Simulation summary

At the PBE+U level, Ag2CrTa6O18 (space group C2/m) shows a lattice constant a of 13.14 Å, a lattice constant b of 7.584 Å, a lattice constant c of 8.310 Å and a β of the conventional cell of 90.30 °.
At the PBE level, Fe5CoNi4 (space group C2/m) shows a volume of 11.3 Å³ per atom.
According to PBEsol, Al2PAs (space group R3m) (ε_biax = +3% in the (0001) plane, all other strains zero) (remark: without LO-TO splitting) has a highest zone-center phonon of 396 cm⁻¹.
According to Tersoff (force field), Ge3Si (space group R3m) (under +3.6% shear between [0001] and [11-20]) has a lowest optical phonon at the zone centre (negative if imaginary) of 116.6 cm⁻¹.
According to PBEsol, ZrHf2N4 (space group R3m) has a volume of 13.1 Å³ per atom.
According to PBEsol, CuAl3 (space group P4/mmm) has a formation energy of -0.11 eV per atom.
According to PET-OMat-S (machine-learned potential), CoNiGe4 (space group R-3m) has a volume of 15.3 Å³ per atom.
At the PBEsol level, Cd2ZnS2Se (space group Imm2) (-3.6% axial strain along [010] at fixed cross-section) (remark: without LO-TO splitting) shows a highest zone-center phonon of 326 cm⁻¹.
According to SevenNet-0 (machine-learned potential), BaSrIrO4 (space group I4mm) (remark: without LO-TO splitting) has a highest zone-center phonon of 509 cm⁻¹.
According to PBE, Y3ScCu4 (space group Im-3m) (under biaxial strain of +3% in the (001) plane) has a volume of 20.9 Å³ per atom.
At the PET-OMAD-S+D3(BJ) (machine-learned potential) level, SrHgPBr (space group Pmm2) (remark: without LO-TO splitting) shows a highest zone-center phonon of 344 cm⁻¹.
According to GW (G0W0@PBE), cinnabar-type HgSe (space group P3221) (on the lattice of HgS) has a computed band gap of 0.99 eV. Experimentally, unstrained HgSe (F-43m) has a band gap of 0.0 eV (zero-gap material).
At the WC level, ZrO2 (space group P42/nmc) (remark: doubtful: it includes the strain energy of another functional's geometry) shows an energy relative to the fluorite structure of -21.30 meV/atom.
At the PET-MAD-S 1.6 (machine-learned potential) level, NiAs-type PtBi (space group P63/mmc) shows a volume of 23.1 Å³ per atom. In experiments on it, the volume is 22.13 Å³/atom (diffraction).
According to PBE, zinc blende SiC (remark: doubtful: it includes the strain energy of another functional's geometry) has a formation energy of -0.28 eV per atom. As measured, it has a formation enthalpy of -65.3 kJ/mol, or -0.338 eV/atom (β, cubic, 298 K).
At the r2SCAN level, IrPdGe2 (space group Pmc21) shows a lattice constant a of 3.635 Å, a lattice constant b of 6.266 Å, a lattice constant c of 5.577 Å, a density of 11.61 g/cm³ and a mean distance to the nearest neighbour of 2.473 Å.